DFT results

Compound, Space group, System, Method, Result, experiment
HgMn2Ti3, "P4/mmm, No. 123", -, r2SCAN, maximum local moment m_max 2.89 μB; magnetisation μ0M 0.00 T; abs((N_↑ − N_↓)/(N_↑ + N_↓)) at EF 0.00 %; FM stabilisation energy against the most favourable competing order -43 meV per magnetic atom, -
boron subarsenide (B6As), "R-3m, No. 166", -, HSE06, "calculated smallest direct band-gap energy Eg,dir 3.55 eV", "B6As (R-3m): smallest direct gap = 3.46 eV (film, room-temperature spectroscopic ellipsometry)"
Mg2MnF6, P-31m, (11-22) surface, r2SCAN+U, specific surface energy 0.7 J m-2, -
InCu4Y, "F-43m, No. 216", -, the RPA on formation and cohesion (on r2SCAN's orbitals), RPA atomization energy per atom 3.62 eV/atom, -
Cr3GaS6, "P3m1, No. 156", -, r2SCAN, bulk modulus B 76 GPa, -
Ge2Te3, "P-31m, No. 162", -, r2SCAN, mass density 5.69 g cm⁻³; E_hull (compound itself excluded from the hull) 25 meV atom⁻¹; cohesive energy 2.95 eV/atom; total DOS at the Fermi energy 0.42 per eV per atom, -
WMnLi2O6, "R3, No. 146", -, r2SCAN+U, "calculated smallest direct band-gap energy Eg,dir 1.88 eV", -
Cs2WSe4, Pnma, -, r2SCAN+rVV10, atomic volume 36 Å^3/atom, -
AgInSiS4, I-4, -, HSE06, calculated electronic band gap 2.9 eV, -
GaCoMg, "Cmcm, No. 63", -, r2SCAN, bulk modulus B 103 GPa, -
zirconium trisulphide (ZrS3), "P21/m, No. 11", -, r2SCAN+U+rVV10, enthalpy of formation -1.4 eV/atom, "formation enthalpy = -619.8 kJ/mol (powder, assessed value from Chemical Thermodynamics of Zirconium)"
rhenium dinitride (ReN2), "P21/c, No. 14", (12-1) surface plane, r2SCAN, specific surface energy 2.2 J m-2, -